Compound, Space group, System, Theory, Remark, Bulk modulus K [GPa], measured
otavite (cadmium(II) carbonate), No. 167, using the r²SCAN-relaxed structure, "AFQMC, under hydrostatic pressure", "in a supercell of 10 atoms, carried to the infinite crystal by the RPA", 106, "bulk modulus 98 GPa (powder, 295 K, X-ray P-V data to 7.3 GPa)"
zircon-type terbium orthovanadate, -, -, rev-vdW-DF2, -, 136, "bulk modulus 122 GPa (zircon, powder, 300 K, high-pressure synchrotron XRD)"